Task: estimate the HLE16 result for C6N6O3 in #4 (at 6 GPa).
Answer: calculated band gap 2.62 eV

Q: What does optB88-vdW give for SrPb2Te3 in #164?
A: The hole mass (harmonic mean over directions) is 0.244 m_e.

Q: What does WC give for YMnCuSb2 in #119 (remark: not the ground state)?
A: The density of states within about 0.2 eV of the Fermi level is 0.756 states/eV per atom, the spin polarisation near the Fermi level is -48.93 %, the largest spin moment on one atom is 3.116 μB, the magnetocrystalline anisotropy (positive for an easy axis) is -0.167 meV/atom, the magnetocrystalline anisotropy per volume (positive for an easy axis) is -1.293 MJ/m³ and the orbital moment of the most magnetic element is 0.042 μB.

Task: estimate the PET-OMAD-S (machine-learned potential) result for CaGa2Se2Te2 in #66 (+3.6% biaxial strain in the (001) plane).
Answer: volume 28.9 Å³/atom

Task: estimate the DFT-PBEsol result for Ta5C4N in #166.
Answer: formation energy -0.77 eV/atom

Task: estimate the DFT-PBEsol result for NiRh3Co4 in #99 (-2.25% uniaxial strain along [110], other dimensions held) (remark: doubtful).
Answer: energy relative to the unstrained cell 7.605 meV/atom

Q: What does MACE-MPA-0 (machine-learned potential) give for TiV3Si2C6 in #156?
A: The bulk modulus is 164 GPa.

Task: estimate the DFT-r2SCAN result for Ru4IrNiAl6 in #99.
Answer: density of states within about 0.4 eV of the Fermi level 0.515 states/eV per atom

Task: estimate the DFT-HSE06 result for InAl5P2As4 in P3m1.
Answer: calculated band gap 1.36 eV

Task: estimate the MS-PBEl result for Ba2MgS2Br2 in #139 (+2.4% biaxial strain in the (001) plane).
Answer: volume 31.3 Å³/atom

In experiments on TaNO (C2/m), the optical gap is 2.15 eV (roughly, at an unstated temperature).
Q: What does M06-HF give for γ-TaNO?
A: The calculated band gap is 8.90 eV.

Q: What does DFT-PBEsol give for Al8Pb in I4/mmm (on the lattice of Al8Ge)?
A: The bulk modulus is 105 GPa.

Q: What does DFT-r2SCAN give for Zr2Au4Ag3 in #12?
A: The mean distance from the Ag site to its first shell of neighbours is 3.062 Å.

Task: estimate the DFT-HSE06 result for Mg2SbAs3 in #36.
Answer: lattice constant a 12.87 Å, lattice constant b 7.382 Å, lattice constant c 6.953 Å, density 3.974 g/cm³, mean distance to the nearest neighbour 2.576 Å and shortest distance from Sb to its first shell of neighbours 2.541 Å

Task: estimate the DFT-HSE06 result for NbPdSi in #62 (+1% uniaxial strain along [100]).
Answer: calculated band gap 0.00 eV

Q: What does PET-OMat-S (machine-learned potential) give for ZrNi4Sb in #216 (-1.2% biaxial strain in the (001) plane)?
A: The energy relative to the unstrained cell is 1.467 meV/atom and the mean in-plane stress, positive in tension is -1.397 GPa.